crystal  space group  system  theory  remark  result  experiment
hexagonal La2HfN2O2  #187  -  DFT (r2SCAN)  -  V/N 16.1 Å3/atom  -
orthorhombic SrHgPBr  #25  +1% axial strain in the [010] direction  PBE+D3(BJ)  -  largest Br–ligand distance in the first coordination shell 3.177 angstrom; average lateral strain 0.011 %  -
rock-salt sodium chloride  #225  +1% axial strain in the [001] direction  HSE06@PBE  -  computed band gap 6.46 eV  unstrained NaCl (Fm-3m): band gap = 8.5 eV
orthorhombic manganese silicon nitride  #33  -  DFT (LDA)  -  me* 2.83 m₀  -
hexagonal close-packed ruthenium  -  biaxially strained by +2% in the (0001) plane  CHGNet 0.3.0 (machine-learned potential)  without LO-TO splitting  highest-frequency Γ mode without LO–TO splitting 117 1/cm  -
ZrTa2Si6  C222  -2.4% biaxial strain in the (010) plane  DFT-PBE  -  V/N 14.7 Å3/atom  -
monoclinic NbPtSe2Te2  #6  -  TPSS  -  computed band gap 0.00 eV  -
trigonal MnZn4S5  #156  ordered, space group P3m1, 10% unlike pairs  DFT-PBE  -  net magnetization 0.50 Bohr magnetons per atom  -
hexagonal Co4GeSi  #187  -  DFT-PBE  -  V/N 11.1 Å3/atom  -
AuO2  Fd-3m  -  MACE-MPA-0 (machine-learned potential)  -  bulk modulus K 99 GPa  -
tetragonal Ca2BiTaO6  #87  -  SevenNet-0 (machine-learned potential)  -  V/N 14.4 Å3/atom  -
CdZn2Te3  C2221  +0.75% biaxial strain in the (100) plane  GLLB-SC  -  me* 0.09 m₀  -
Cu2In2S3Se  C2  -  DFT-PBEsol  -  V/N 21.5 Å3/atom  -
tetragonal SrInVO4  #107  -  CHGNet 0.3.0 (machine-learned potential)  -  V/N 13.5 Å3/atom  -
CuBiSbCl  P3m1  -  r²SCAN+D3(BJ)  -  computed lowest direct band-gap energy E_dir 1.041 eV  -
WSe2  P63/mmc  on the lattice of WS2  DFT (LDA)  -  computed band gap 0.48 eV  unstrained WSe2 (2H, P63/mmc): band gap = 1.2 eV